Simulation summary

compound  symmetry  system  functional  remark  result  expt.
CsSrInCl6  P312  -  PBEsol+D3(BJ)  doubtful: it includes the strain energy of another functional's geometry  formation energy -1.9 eV per atom  -
Al3Cu2  P-3m1  under uniaxial strain of +2% in the [11-20] direction  r²SCAN  -  theoretical band gap 0.0 eV  -
AuAgY2Sr2Se2Te4  Amm2  -  GGA-PBEsol  -  bulk modulus 48 GPa  -
CuNiRhZr  Pmmm  under uniaxial strain of +4.5% in the [001] direction  PET-OMAD-S (machine-learned potential)  without LO-TO splitting  highest zone-center phonon frequency 224 cm⁻¹  -
RbLi2InCl6  R-3  -  HSE  -  theoretical band gap 5.4 eV  -
SrNiRuSiGe  C2221  -  rSCAN  doubtful: it includes the strain energy of another functional's geometry  energy of mixing from SrNiRuGe2 and SrNiRuSi2 in the I-4m2 structure -3.713 meV/atom  -
tetragonal zircon VBiO4  I4_1/amd  +0.75% isotropic strain within the (001) plane  HISS  -  volume 14 Å³ per atom  unstrained VBiO4 (I41/amd): volume = 14.63 Å³/atom (diffraction)
Na2SiTeO6  R3  -  SevenNet-0 (machine-learned potential)  -  volume 12 Å³ per atom  -